EAM (force field) predicts that Pd3Mg (space group Pmmn) has an average volume per atom of 16.2 Å^3/atom. Experiment gives unstrained MgTe (P63mc) a volume of 32.42 Å³/atom (diffraction). HSE06 hybrid DFT predicts that NiAs-type MgTe (+0.5% uniaxial strain along [1-100]) has an average volume per atom of 26.1 Å^3/atom. DFT-LDA gives Cr2MnO8 (space group P-3) (spins parallel) an average volume per atom of 12.3 Å^3/atom. HSE06 hybrid DFT gives Hf4N3 (space group C2/m) (-3% biaxial strain in the (001) plane) an average volume per atom of 12.7 Å^3/atom. PET-MAD-S 1.6 (machine-learned potential) predicts that WVGe4 (space group C2/m) has an average volume per atom of 14.7 Å^3/atom. When Mn3Si (Fm-3m) is measured, the volume is 11.71 Å³/atom (diffraction). r2SCAN meta-GGA gives Mn3Si (space group Pm-3m) an average volume per atom of 12.6 Å^3/atom. PET-OMAD-S (machine-learned potential) gives FeB-type ZrGe an average volume per atom of 18.3 Å^3/atom. PET-OMAD-S (machine-learned potential) gives In6N3PAs2 (space group P3m1) an average volume per atom of 20.9 Å^3/atom. r2SCAN meta-GGA gives InScY2N (space group P4/mmm) an average volume per atom of 20.8 Å^3/atom. As measured, MgB2 (P6/mmm) has a volume of 9.68 Å³/atom (diffraction). DFT (PBEsol) predicts that hexagonal MgB2 has an average volume per atom of 9.5 Å^3/atom. DFT (PBEsol) predicts that Al3RhMg2 (space group R-3m) has an average volume per atom of 16.6 Å^3/atom. r2SCAN+rVV10 gives C18H16Cl2N4O2Te2 (space group P-1) an average volume per atom of 11.7 Å^3/atom. In experiments on SiSe2 (Ibam), the volume is 28.25 Å³/atom (diffraction). r2SCAN+D3(BJ) predicts that SiSe2 (space group P-3m1) has an average volume per atom of 21.4 Å^3/atom. PET-OMat-S+D3(BJ) (machine-learned potential) predicts that C8H24In2N2 (space group P21/c) has an average volume per atom of 9.5 Å^3/atom. r2SCAN meta-GGA gives Ga2MgAg2Y2 (space group P1) (Cm order) an average volume per atom of 20.9 Å^3/atom. r2SCAN meta-GGA predicts that AlHgCsP2 (space group C2/m) has an average volume per atom of 29.8 Å^3/atom. SOGGA predicts that GaCo3Mn2 (space group P-3m1) has an average volume per atom of 11.0 Å^3/atom. r2SCAN meta-GGA gives wurtz-kesterite SnZnLi2S4 an average volume per atom of 21.4 Å^3/atom. MACE-MPA-0 (machine-learned potential) gives RuCuCe2Si2 (space group P-4m2) an average volume per atom of 19.4 Å^3/atom. PET-OMAD-S (machine-learned potential) gives CoTaSc2 (space group Imm2) (-1% biaxial strain in the (010) plane) an average volume per atom of 17.3 Å^3/atom. MS0 gives RuCr3Nb2 (space group R-3m) an average volume per atom of 14.0 Å^3/atom. rev-vdW-DF2 predicts that Sb3S3O2 (space group I4/mmm) (-4.5% biaxial strain in the (001) plane) has an average volume per atom of 18.2 Å^3/atom. r2SCAN meta-GGA gives CuNiLa2Si4 (space group Amm2) (+1.2% biaxial strain in the (001) plane) an average volume per atom of 18.6 Å^3/atom. DFT-LDA predicts that In3Ru2Mn (space group P4/mmm) has an average volume per atom of 15.8 Å^3/atom. Measurements on C12H6Se6 (C2/c) find a volume of 16.01 Å³/atom (295 K, diffraction). r2SCAN+D3(BJ) gives C12H6Se6 (space group C2/c) (remark: doubtful: two programs disagree under rVV10) an average volume per atom of 15.2 Å^3/atom. DFT (PBEsol) predicts that Sr2ZrHfO6 (space group P21/c) has an average volume per atom of 13.6 Å^3/atom. r2SCAN meta-GGA gives V4CrMn3 (space group P4/mmm) an average volume per atom of 11.8 Å^3/atom. When Co7Mo6 (R-3m) at ambient pressure is measured, the volume is 12.90 Å³/atom (diffraction). DFT (PBEsol) predicts that mu-Co7Mo6 (at 1.5 GPa) has an average volume per atom of 12.2 Å^3/atom. DFT (PBEsol) predicts that ScAuAg (space group I4mm) has an average volume per atom of 17.9 Å^3/atom. DFT (PBEsol) predicts that ScB4N5 (space group I-4) has an average volume per atom of 7.1 Å^3/atom. DFT-LDA gives MoTaNb2 (space group Fm-3m) an average volume per atom of 16.5 Å^3/atom. r2SCAN meta-GGA predicts that CaGeAs2O8 (space group C2/m) has an average volume per atom of 12.5 Å^3/atom.